| formula | symmetry | case | functional | remark | result | lab value |
|---|---|---|---|---|---|---|
| trigonal ScTi | #164 | 4 + 4 superlattice | LDA | - | average DOS within approximately ±0.4 eV of the Fermi level 1.470 states/eV per atom; largest local spin magnetic moment μ_spin 0.000 Bohr magnetons | - |
| orthorhombic YAg₂GaSi | #63 | - | LDA | - | average DOS within approximately ±0.4 eV of the Fermi level 0.346 states/eV per atom | - |
| CuAu-I-type IrMn | - | +2.25% uniaxial strain along [001] | PBEsol+SOC | - | average DOS within approximately ±0.4 eV of the Fermi level 1.114 states/eV per atom; largest local spin magnetic moment μ_spin 2.586 Bohr magnetons; largest orbital moment magnitude on any atom 0.085 Bohr magnetons | - |
| orthorhombic Ta₄Au | #69 | - | GGA-PBEsol | - | average DOS within approximately ±0.4 eV of the Fermi level 0.926 states/eV per atom | - |
| Ti4AgZn | P4/mmm | - | r2SCAN+D3(BJ) | - | average DOS within approximately ±0.4 eV of the Fermi level 0.702 states/eV per atom | - |
| tetragonal cobalt distannide | #140 | - | WC | - | average DOS within approximately ±0.4 eV of the Fermi level 0.582 states/eV per atom | - |
| Zr4Si3Ge | Pm | - | GGA-PBEsol | - | average DOS within approximately ±0.4 eV of the Fermi level 0.308 states/eV per atom; highest phonon frequency at q = 0 for the cell used in the calculation 396.1 cm^-1; enthalpy of mixing ΔH_mix from the Pnma end members ZrSi and ZrGe 3.756 meV/atom | - |
| tetragonal AgPd | #129 | 4 + 4 superlattice | r²SCAN | - | average DOS within approximately ±0.4 eV of the Fermi level 0.851 states/eV per atom | - |
| orthorhombic Ni₃RhAl₆ | #38 | - | LDA | - | average DOS within approximately ±0.4 eV of the Fermi level 0.350 states/eV per atom | - |
| orthorhombic CaZnGe | #63 | - | optB88-vdW | - | average DOS within approximately ±0.4 eV of the Fermi level 0.261 states/eV per atom | - |
| hexagonal manganese(II) carbodiimide | #187 | on the lattice of FeCN2 | LDA | - | average DOS within approximately ±0.4 eV of the Fermi level 0.420 states/eV per atom; largest local spin magnetic moment μ_spin 3.921 Bohr magnetons | - |
| tetragonal Ca₂La₄In₂SO | #139 | - | HISS | - | average DOS within approximately ±0.4 eV of the Fermi level 0.449 states/eV per atom; highest phonon frequency at q = 0 for the cell used in the calculation 351.0 cm^-1 | - |
| tetragonal Ca₁₀CuAg | #139 | - | SOGGA11 | - | average DOS within approximately ±0.4 eV of the Fermi level 1.070 states/eV per atom | - |
| cubic Pt₄Mg₃In₅ | #215 | - | LDA | - | average DOS within approximately ±0.4 eV of the Fermi level 0.436 states/eV per atom | - |
| Zr4TaAl | Amm2 | - | HSE | - | average DOS within approximately ±0.4 eV of the Fermi level 0.806 states/eV per atom; Hill-averaged shear modulus G_H 31.27 GPa; Young's modulus E in the Hill approximation 85.54 GPa; highest phonon frequency at q = 0 for the cell used in the calculation 273.0 cm^-1; Poisson's ratio ν_H in the Hill approximation 0.368; longitudinal sound velocity v_l (polycrystalline) 4.436 km/s | - |
| tetragonal Ti₃NbPt₂ | #123 | - | optB88-vdW | - | average DOS within approximately ±0.4 eV of the Fermi level 1.208 states/eV per atom | - |
| hexagonal Mo₃As₂P | #190 | - | HISS | - | average DOS within approximately ±0.4 eV of the Fermi level 0.303 states/eV per atom; highest phonon frequency at q = 0 for the cell used in the calculation 393.7 cm^-1; enthalpy of mixing ΔH_mix from the P-6m2 end members MoP and MoAs 21.67 meV/atom | - |
| tetragonal Y₃InSc₄Te₄ | #107 | - | r2SCAN+rVV10 | - | average DOS within approximately ±0.4 eV of the Fermi level 0.847 states/eV per atom | - |
| monoclinic Ag₆CuNiIn₄ | #8 | - | r²SCAN | doubtful | average DOS within approximately ±0.4 eV of the Fermi level 0.318 states/eV per atom | - |
| trigonal Zr₂TaRh₉ | #164 | - | GGA-PBEsol | - | average DOS within approximately ±0.4 eV of the Fermi level 0.795 states/eV per atom; Hill-averaged shear modulus G_H 142.2 GPa; Young's modulus E in the Hill approximation 359.9 GPa; highest phonon frequency at q = 0 for the cell used in the calculation 243.1 cm^-1; enthalpy of mixing ΔH_mix from the Pm-3m end members TaRh₃ and ZrRh₃ -4.679 meV/atom; Poisson's ratio ν_H in the Hill approximation 0.265 | - |
| tetragonal Hf₄Nb₄Ni₃Pd | #107 | - | GGA-PBEsol | - | average DOS within approximately ±0.4 eV of the Fermi level 0.818 states/eV per atom; enthalpy of mixing ΔH_mix from the P4/nmm end members HfNbPd and HfNbNi 9.362 meV/atom | - |
| PVO4 | I41/amd | - | GGA-PBEsol | - | average DOS within approximately ±0.4 eV of the Fermi level 0.379 states/eV per atom; electron spin polarization in an energy window around E_F 100 %; largest local spin magnetic moment μ_spin 1.888 Bohr magnetons | PVO4 (Cmcm): ordered moment = 0.8 μB (for V, 2 K, neutron powder diffraction) |
| NaLaVO4 | P4/nmm | -2.25% uniaxial strain along [001], other dimensions held | GGA-PBEsol | not the ground state; doubtful: two programs disagree under PBEsol | average DOS within approximately ±0.4 eV of the Fermi level 0.519 states/eV per atom; electron spin polarization in an energy window around E_F 46.80 % | - |
| orthorhombic TaNb₃Au | #65 | - | BEEF-vdW | - | average DOS within approximately ±0.4 eV of the Fermi level 1.013 states/eV per atom; enthalpy of mixing ΔH_mix from the Fmmm end members Ta₄Au and Nb₄Au -11.00 meV/atom | - |
| triclinic TaTiMo₁₀ | #2 | - | r2SCAN+SOC | - | average DOS within approximately ±0.4 eV of the Fermi level 0.510 states/eV per atom | - |
| orthorhombic HfTiZr₂N | #47 | - | HSE | - | average DOS within approximately ±0.4 eV of the Fermi level 0.688 states/eV per atom; highest phonon frequency at q = 0 for the cell used in the calculation 556.7 cm^-1; enthalpy of mixing ΔH_mix from the P4/mmm end members Hf₂Zr₂N and Ti₂Zr₂N -4.648 meV/atom | - |
| monoclinic Y₅Pb₂O₁₂ | #12 | - | r²SCAN | - | average DOS within approximately ±0.4 eV of the Fermi level 0.718 states/eV per atom | - |
| HfCu4Zn | F-43m | - | r²SCAN | - | average DOS within approximately ±0.4 eV of the Fermi level 0.246 states/eV per atom | - |
| tetragonal Na₂AgPoF | #123 | - | HLE17 | - | average DOS within approximately ±0.4 eV of the Fermi level 0.050 states/eV per atom | - |
| trigonal ditantalum silicide | #164 | - | r²SCAN | - | average DOS within approximately ±0.4 eV of the Fermi level 0.396 states/eV per atom; highest phonon frequency at q = 0 for the cell used in the calculation 431.0 cm^-1 | - |
| TiNb3Co4Ni2Al2 | Cm | - | vdW-DF-cx | - | average DOS within approximately ±0.4 eV of the Fermi level 0.920 states/eV per atom | - |
| ZrTaSe4 | C2/m | - | vdW-DF-cx | - | average DOS within approximately ±0.4 eV of the Fermi level 0.390 states/eV per atom | - |